DFT results

HSE06 run on Au2GeSSe2 in Cmc21 finished: theoretical smallest direct gap = 1.963 eV
MS0 run on POFCl2 in P21/c, at 2 GPa finished: theoretical smallest direct gap = 6.243 eV
r²SCAN+D3(BJ) run on PSI in P3m1 finished: theoretical smallest direct gap = 1.414 eV
PBEsol run on boron nitride in F-43m, +1.2% uniaxial strain along [111] finished: theoretical smallest direct gap = 8.459 eV; vs experiment: BN (hexagonal (h-BN), P63/mmc): smallest direct gap 6.4 eV (film, 300 K, photocurrent spectroscopy)
HISS run on Al3PAsSb in P3m1 finished: theoretical smallest direct gap = 1.734 eV
HSE06 run on YSc2In2N5 in I4/mmm finished: theoretical smallest direct gap = 1.684 eV
HSE06 run on Mg4RbP2Sb in P4/mmm, on the lattice of RbMg4P2As finished: theoretical smallest direct gap = 1.659 eV
evGW@r²SCAN run on HgYCsBr6 in P312, at 3 GPa finished: theoretical smallest direct gap = 4.526 eV
PBEsol run on AlGa2P2As in Imm2, +2% biaxial strain in the (010) plane finished: theoretical smallest direct gap = 1.320 eV
HSE06 run on Zn4CdMg3Se8 in P3m1, on the lattice of Mg3CdZn4S8 finished: theoretical smallest direct gap = 2.522 eV
WC run on SnCd3S2Te2 in P3m1, at 6 GPa (remark: doubtful: the gap is so narrow that the bands may be crossed or inverted) finished: theoretical smallest direct gap = 0.219 eV
HSE06 run on Ca3SeC3 in P-6m2, -2.25% uniaxial strain along [0001], other dimensions held finished: theoretical smallest direct gap = 2.813 eV, energy relative to the unstrained cell = 4.157 meV/atom, uniaxial stress, positive in tension = -3.137 GPa
HSE06+D3(BJ) run on Hf2S3Te in Pm finished: theoretical smallest direct gap = 0.610 eV
LDA run on ordered WS0.75Se1.25 in P3m1, +2.4% biaxial strain in the (0001) plane, other dimensions held (remark: doubtful: the gap is so narrow that the bands may be crossed or inverted) finished: theoretical smallest direct gap = 0.438 eV
DSH run on B3N2P in I-4m2, at 12 GPa finished: theoretical smallest direct gap = 2.623 eV
EV93 run on anti-K2NiF4-type Bi2Ca4O, +6.75% shear strain between [001] and [110] finished: theoretical smallest direct gap = 1.113 eV